B6C (R-3m) by r2SCAN -> elastic tensor component C11 588 GPa, elastic tensor component C12 115 GPa, elastic tensor component C13 50.1 GPa, elastic tensor component C33 424 GPa, elastic tensor component C44 108 GPa, elastic tensor component C14 1.8 GPa
L21 Ni2CuSb by r2SCAN -> orbital-resolved DOS at E_F for Ni 3d (eV⁻¹ per Ni atom) 0.54, orbital-resolved DOS at E_F for Cu 3d (eV⁻¹ per Cu atom) 0.12, orbital-resolved DOS at E_F for Sb 5s (eV⁻¹ per Sb atom) 0.058, orbital-resolved DOS at E_F for Sb 5p (eV⁻¹ per Sb atom) 0.37
Ba2CuIrO6 (I4/m) by r2SCAN -> elastic tensor component C16 3.2 GPa
Ta4Cr3 (P6/mmm) by r2SCAN -> Cr-site V_zz -2.21 ×10²¹ V/m², quadrupole asymmetry parameter for chromium 0.57, modulus of the chromium nuclear quadrupole coupling e²Qq/h 8.01 MHz, highest zero-field quadrupole resonance frequency of the Cr nuclei 4.21 MHz
C11H23N3OS2 (P-1) by r²SCAN+rVV10 -> mean Bader basin volume V_Bader of C 7.9 Å3, mean Bader basin volume V_Bader of H 5.9 Å3, mean Bader basin volume V_Bader of O 17.7 Å3, mean Bader basin volume V_Bader of N 9.8 Å3, mean Bader basin volume V_Bader of S 30.7 Å3
LaAg2Zn3 (P6/mmm) by r2SCAN -> modulus of rigidity 37.0 GPa, Young's modulus E 96.9 GPa, Poisson ratio 0.31, D_calc 7.95 g/cc, bulk modulus B 84.6 GPa, universal elastic anisotropy index 0.04
HgMnF2 (R-3m) by r²SCAN+U+rVV10 -> net spin moment 1.25 Bohr magnetons per atom
C16H18Cl2N4 (P-1) by r²SCAN+rVV10 shifted to the HSE06 gap -> refractive index at 589 nm at 34° to the c axis 1.57, refractive index n at 16° from [010] (λ = 589 nm) 1.81, refractive index at 589 nm for light polarized at 49° to a 1.92
Pd6Ag2S (Fm-3m) by r2SCAN -> V/N 16.0 Å^3/atom
C17H20AlNS (P-1) by r²SCAN+rVV10 -> energy separation between the two highest valence bands 0.00 eV
Rb2TlCd2F7 (I4/mmm) by r2SCAN -> average partial charge on rubidium by Bader partitioning 0.90 e, average partial charge on thallium by Bader partitioning 0.89 e, average partial charge on cadmium by Bader partitioning 1.48 e, average partial charge on fluorine by Bader partitioning -0.81 e
AcScPuO6 (P-31c) by r2SCAN -> valence band effective density of states N_v at 300 K 4.8e+20 cm⁻³, VB1–VB2 splitting in the spin channel of the VBM 0.00 eV, separation of the valence-band edges of the two spin channels 1.16 eV
LaAgTeSe (P21/c) by r²SCAN+rVV10 -> Ag 4d PDOS per atom integrated over occupied states 9.8, Ag 4d-band center vs. VBM (occupied states) -4.38 eV, La 5d PDOS per atom integrated over occupied states 1.8, La 4f PDOS per atom integrated over occupied states 0.2, La 4f-band center vs. VBM (occupied states) -1.66 eV, Te 5s PDOS per atom integrated over occupied states 1.7
Yb3Ag2 (P4/mbm) by r2SCAN -> V/N 26.6 Å^3/atom [experimental value: volume 28.49 Å³/atom (diffraction)]
TiAuB (Cmcm) by r2SCAN -> Re ε_r at 633 nm wavelength 3.8, imaginary part of the dielectric function at 633 nm 21
Lu5NiPb3 (P63/mcm) by r2SCAN -> color coordinate L* 76, color coordinate a* 4, b* -3, CIELAB chroma C* 5
Sc2Rh5Sn (Pbam) by r2SCAN -> V/N 15.6 Å^3/atom
Ba2Fe11Ge2O22 (P-3m1) by r²SCAN+U -> modulus of the germanium nuclear quadrupole coupling e²Qq/h 44.0 MHz, highest zero-field quadrupole resonance frequency of the Ge nuclei 7.33 MHz
Sr2AuSb2 (C2/m) by r²SCAN+rVV10 -> ε″ (interband, 0.5 eV) 3.0, ε″ (interband, 0.75 eV) 2.6, ε″ (interband, 1 eV) 3.6, ε″ (interband, 1.25 eV) 10, ε″ (interband, 1.5 eV) 12, ε″ (interband, 2 eV) 13
SrYZn2Ga2 (P-3m1) by r2SCAN -> V/N 22.4 Å^3/atom
Ag3MoO3F3 (R3) by r2SCAN -> elastic tensor component C15 -3.9 GPa
NaLaCd2O4 (I4/mmm) by r2SCAN -> Na-site V_zz 0.017 ×10²¹ V/m², quadrupole asymmetry parameter for sodium 0.00, modulus of the sodium nuclear quadrupole coupling e²Qq/h 0.042 MHz, highest zero-field quadrupole resonance frequency of the Na nuclei 0.021 MHz, La-site V_zz 3.89 ×10²¹ V/m², quadrupole asymmetry parameter for lanthanum 0.00
MgNbVO6 (P42nm) by r2SCAN -> modulus of the niobium nuclear quadrupole coupling e²Qq/h 22.5 MHz, highest zero-field quadrupole resonance frequency of the Nb nuclei 3.71 MHz, V-site V_zz 2.55 ×10²¹ V/m², quadrupole asymmetry parameter for vanadium 0.32, modulus of the vanadium nuclear quadrupole coupling e²Qq/h 3.21 MHz, highest zero-field quadrupole resonance frequency of the V nuclei 0.680 MHz
MgB2O4 (magnesium metaborate) (C2/c) by r2SCAN -> bandgap pressure coefficient α_P 81.1 meV/GPa, calculated derivative of the band gap with respect to ln V -12.8 eV, calculated hydrostatic deformation potential of the lowest direct gap (dE/d ln V) -12.8 eV, bulk modulus B 157 GPa